First-principles data

Crystal, Symmetry, System, Theory, Remark, Result, lab value
Sc6Ag5Bi, Immm, "neutral Sc vacancy (next to 7 Ag, 1 Bi and 6 Sc), 24-atom cell", r2SCAN+SOC, -, DOS within ~0.4 eV of EF 0.791 states/eV per atom, -
Mg3BN3, "P4/mmm, no. 123", "lead substitutional on boron (Pb_B), substituted fraction x = 1/8", HSE, doubtful, substitution energy E_sub 7.9 eV, -
YAu3Ga2, "C2/m, no. 12", -, r²SCAN, -, lattice parameter a 15.93 Å; cell length b 4.457 Å; lattice constant c 6.642 Å; crystallographic density Dx 11.99 g/cm^3; average nearest-neighbor distance 2.651 Å; β angle of the conventional unit cell 105.7 deg, -
Sn3GeSi6, Cm, "P substituting for Si (site 3 of 6), 1 in 18", HSE, -, computed energy separation between the highest filled and lowest empty states 0.000 eV, -
CuCoSnSe4, Imma, -, HSE, -, formation energy from the elements -0.4 eV atom⁻¹, -
NiWO4, P21/c, "(010) surface, 9.3 Å film", r²SCAN, -, computed energy band gap 1.9 eV, "NiWO4 (P2/c): optical gap 3.0 eV (from a Tauc plot that assumes an indirect gap, at room temperature, by optical absorption, on a platelet of compacted powder)"
TaWS3Se, Pm, "neutral S vacancy (site 2 of 6), 24-atom cell", r²SCAN, -, DOS within ~0.4 eV of EF 0.325 states/eV per atom, -
V2MoSi, P42/mmc, "Cr substituting for V, 1 in 16", r²SCAN, -, substitution energy E_sub 0.5 eV, -
MgMnIn4Se8, "R3m, no. 160", "sulfur substitutional on selenium (S_Se) (next to 3 In and 1 Mg), substituted fraction x = 1/16", r²SCAN, not the ground state, lattice parameter a 8.008 Å; lattice constant c 19.39 Å; avg. dopant–NN distance (4 neighbors) 2.627 Å; volume change per atom -0.869 %, -
Zr2NbSi2, "P4/mbm, no. 127", "neutral zirconium vacancy (V_Zr), 30-atom simulation cell", HSE12s, -, DOS within ~0.4 eV of EF 0.436 states/eV per atom, -
Cs3K2AuAs2, -, "(11-20) surface slab, ~9 Å thick, indexed on the ordered crystal's axes, outermost Au replaced by Cu", r²SCAN, -, VBM depth below vacuum 2.1 eV, -
TiRh2Sn, "I4/mmm, no. 139", "neutral rhodium vacancy (V_Rh), 32-atom supercell, elemental reference states", GGA-PBEsol, -, defect formation energy 1.7 eV, -